First-principles data

- HfZrO4 (hafnium zirconium oxide) [P21]: r2SCAN meta-GGA temperature coefficient of the conduction band edge at 300 K (fixed lattice) -0.33 meV/K, zero-point renormalization of the conduction band minimum at fixed lattice parameters -269 meV, conduction band edge shift at 300 K (fixed lattice) -319 meV
- Sc2Se3 [R-3m]: r2SCAN+rVV10 √⟨u²⟩ per Cartesian component for Sc at 298 K 0.098 angstrom, √⟨u²⟩ per Cartesian component for Se at 298 K 0.095 angstrom
- CuK2P2O7 [P-421m]: r2SCAN meta-GGA net spin moment 0.00 μB/atom
- cubic SrRuO3 [Pm-3m]: r2SCAN meta-GGA slope of ω(P) for the highest-energy phonon 8.6 cm-1/GPa, Grüneisen parameter of the highest-frequency mode 2.64, bulk modulus B 176 GPa; vs expt.: SrRuO3 (orthorhombic perovskite, Pnma): bulk modulus = 192 GPa (powder, 300 K, high-pressure XRD equation of state)
- TlLuTe2 (thallium lutetium telluride) [R-3m], free carriers (electrons): HSE06+SOC (PF/τ)_max (300 K) 26 ×10¹⁰ W/(m K² s), (PF/τ)_max (600 K) 59 ×10¹⁰ W/(m K² s), (PF/τ)_max (900 K) 90 ×10¹⁰ W/(m K² s)
- Mg2VO4 (magnesium vanadium oxide) [I41/amd]: r2SCAN+U saturation magnetization 0.16 T
- Ta4FeP (tantalum iron phosphide) [P4/mcc]: r2SCAN meta-GGA phonon cut-off frequency ν_max 363 1/cm, phonon band center 173 1/cm, Debye temp. (from avg. phonon frequency) 331 K, largest frequency gap in the phonon band structure 0 1/cm, energy of zero-point lattice vibrations 32.1 meV per atom, isochoric specific heat capacity (298 K) 0.172 J g⁻¹ K⁻¹
- RbBS2 [R-3c], hole transport: HSE06+SOC 300 K Seebeck coefficient when doped to 1e+18 carriers per cubic centimeter 561 uV/K, 300 K Seebeck coefficient when doped to 1e+19 carriers per cubic centimeter 364 uV/K, 300 K Seebeck coefficient when doped to 1e+20 carriers per cubic centimeter 177 uV/K, 300 K Seebeck coefficient when doped to 1e+21 carriers per cubic centimeter 39 uV/K
- InTeSe3 [P21/m]: r2SCAN+rVV10 N(EF) including spin-orbit coupling 0.11 per eV per atom
- Mg4Sb2O9 [P-3c1], at 600 K: r2SCAN meta-GGA phonon thermal conductivity in the a direction inside one 100 nm grain 3.9 W/m-K, lattice contribution to the thermal conductivity along b within one grain of size 100 nm 3.9 W/m-K, c-axis κph within one 100 nm crystallite 3.6 W/m-K
- Ba3Pt2ZrO9 (barium platinum zirconium oxide) [P63/mmc]: HSE06 hybrid DFT ε_inf 4.79, real part of the refractive index 2.19, birefringence 0.170, sub-gap reflectivity R 0.139, high-frequency polarizability α∞ 28.6 Å³ per formula unit
- TaVO4 (tantalum vanadium oxide) [I41md], temp. 300 K: r2SCAN+U cutoff frequency for 50% of the phonon heat transport 70 1/cm, cutoff frequency for 90% of the phonon heat transport 214 1/cm